{"compound": "Rh3Si", "space_group": "I4/mcm", "system": "(101) surface, 4.3 Å film", "method": "hybrid DFT (HSE06)", "density of states N(E) averaged over approximately E_F ± 0.2 eV [states/eV per atom]": 0.716}
{"compound": "PdCu₂Se₄", "space_group": "Imma, orthorhombic", "system": "neutral Pd vacancy, 28-site supercell", "method": "hybrid DFT (HSE06)", "density of states N(E) averaged over approximately E_F ± 0.4 eV [states/eV per atom]": 0.330}
{"compound": "Ti₃Ta₂Ru₄Co", "space_group": "P4mm, tetragonal", "system": "neutral Ti vacancy (next to 4 Co, 4 Ru, 1 Ta and 5 Ti), 40-site supercell", "method": "DFT (r2SCAN)", "density of states N(E) averaged over approximately E_F ± 0.4 eV [states/eV per atom]": 0.707}
{"compound": "C54 RuAl₂", "method": "AK13", "computed HOMO-LUMO energy gap ΔE_HL [eV]": 0.163}
{"compound": "Sc₄Pt₂PdAg", "space_group": "R3̄m, rhombohedral", "system": "neutral Sc-on-Ag antisite, 32-atom host supercell, chemical potentials taken from the elemental phases", "method": "r²SCAN+D3(BJ)-ATM", "defect formation energy [eV]": 1.23}
{"compound": "YFeF₆", "system": "Co replacing Fe in a sheet, x_Co = 25%", "method": "PBEsol+DMFT", "largest persistent d-electron local moment in the paramagnet [μ_B]": 4.807, "largest instantaneous d-shell magnetic moment [μ_B]": 4.825}
{"compound": "InAlP2", "space_group": "Cm", "method": "DSH", "computed max. energy gap near E_F [eV]": 2.457, "computed HOMO-LUMO energy gap ΔE_HL [eV]": 2.457, "experiment": "Al0.5In0.5P (alloy, F-43m): smallest direct gap = 2.69 eV (film, 5 K)"}
{"compound": "Ba3Fe2O5Br2", "space_group": "I213", "system": "F substituting for O (4-fold site), 1 in 10", "method": "DFT (r2SCAN)", "remark": "not the ground state", "total magnetization of the cell [μ_B]": 19, "max. atomic spin moment m_s [μ_B]": 3.722}